InGa$_3$P$_3$Sb in P3m1, trigonal by DFT-PBEsol (remark: without LO-TO splitting) -> highest-frequency Γ mode without LO–TO splitting 361 cm-1
zircon-type lutetium orthovanadate, +0.8% isotropic strain within the (001) plane by SevenNet-0+D3(BJ) (machine-learned potential) (remark: without LO-TO splitting) -> highest-frequency Γ mode without LO–TO splitting 878 cm-1 [measured: unstrained LuVO4 (I41/amd): highest zone-centre phonon = 899 cm⁻¹ (Raman)]